Computed values

[MACE-MPA-0 (machine-learned potential)] H2 Na1 O4 P1 (Fdd2, orthorhombic): cell volume per atom = 10.8 Å^3/atom [expt.: H2 Na1 O4 P1 (P21/c): volume = 11.51 Å³/atom (diffraction)]
[GGA-PBEsol] Co1 Fe2 Ni9 (P4/mmm, tetragonal): cell volume per atom = 10.5 Å^3/atom
[r²SCAN] Ag2 Ga1 In1 Pt4 (P4/mmm, tetragonal): cell volume per atom = 16.1 Å^3/atom
[GGA-PBEsol] CaCu5-type YCo5, uniaxial strain ∥ [11-20]: +0.5%: cell volume per atom = 13.2 Å^3/atom [expt.: unstrained YCo5 (P6/mmm): volume = 13.88 Å³/atom (diffraction)]
[HSE06+D3] ordered GaTe0.5S0.5 (P-3m1, trigonal), P-3m1-type order, 0% pairs of dissimilar atoms: cell volume per atom = 26.2 Å^3/atom
[EAM (force field)] Co1 Fe1 Ni10 Pd4 (C2/m, monoclinic): cell volume per atom = 12.3 Å^3/atom
[GGA-PBEsol] Rh2Co3 (Fmmm): cell volume per atom = 12.1 Å^3/atom
[PET-OMat-S (machine-learned potential)] TaMo2W3Al2 (C2), -1% biaxial strain in the (001) plane: cell volume per atom = 15.6 Å^3/atom